DFT results

At the DFT-PBEsol level, RbLiMoO4 [No. 159] (remark: doubtful) shows a hole effective mass m_h* harmonically averaged over directions of 3.662 m₀.
According to HSE06+D3, GaInN2 [P-3m1] has a crystallographic density D_x of 6.846 g/cc, a mean distance to the closest neighbouring atom of 2.058 angstrom, a lattice constant a of 3.564 angstrom, a lattice parameter c of 9.373 angstrom and an average of the 5 shortest interatomic distances from the In site of 2.230 angstrom.
According to DFT-r2SCAN, UBiTe [No. 129] (biaxial ε_∥ = +1%, (001) plane) has a magnetic moment of 0.94 μ_B/atom. Experimentally, unstrained UBiTe (P4/nmm) has a saturation moment per atom of 0.7333 μB (single crystal, along c, 2 K, VSM magnetisation against field).
At the SevenNet-l3i5 (machine-learned potential) level, Sc5Hf3N8 [No. 166] shows a volume of 11.6 A^3/atom.
According to PET-MAD-S 1.6+D3(BJ) (machine-learned potential), HfTiS4 [No. 82] has an arithmetic mean of the Voigt and Reuss shear moduli of 8.32 GPa, a VRH-averaged elastic modulus E of 21.23 GPa, a second-order elastic constant C11 of 24.85 GPa, a second-order elastic constant C12 of 4.97 GPa, a second-order elastic constant C13 of 15.82 GPa and a second-order elastic constant C33 of 28.10 GPa.
According to DFT-r2SCAN, Mn2IrCo2PdGa2 [No. 115] has a magnetic moment of 1.19 μ_B/atom.
At the r2SCAN+D3(BJ) level, C28H12F4N4O2S2 [No. 2] (external pressure of 2 GPa) (remark: doubtful: the cell isn't fully relaxed) shows an average electron effective mass of 1.43 m₀.
At the AM05 level, In2Ga2AsSb3 [No. 166] (-2.25% [0001] uniaxial strain, lateral dimensions fixed) (remark: doubtful) shows a mean density of states in a window of roughly ±0.2 eV centred on E_F of 0.583 states/eV per atom.
At the revTPSS level, Ge2CdBr6 [No. 162] (remark: doubtful: it includes the strain energy of another functional's geometry) shows a heat of formation of -0.74 eV/atom.
At the DFT-r2SCAN level, Ni2AgCu6Sn3 [No. 44] (external pressure of 20 GPa) shows a lattice constant a of 3.746 angstrom, a cell length b of 3.749 angstrom, a lattice parameter c of 21.67 angstrom, a crystallographic density D_x of 10.51 g/cc and a mean distance to the closest neighbouring atom of 2.574 angstrom.
According to GFN1-xTB (tight binding), Pb7Se3Te4 [No. 166] (-0.8% [0001] uniaxial strain) has an E_strained − E_unstrained of 0.251 meV atom⁻¹ and a uniaxial stress (tension positive) of -0.367 GPa.
According to DFT-HSE06, PbIn2SnO6 [No. 148] (external pressure of 3 GPa) has a relative change in volume ΔV/V_0 of -2.982 %.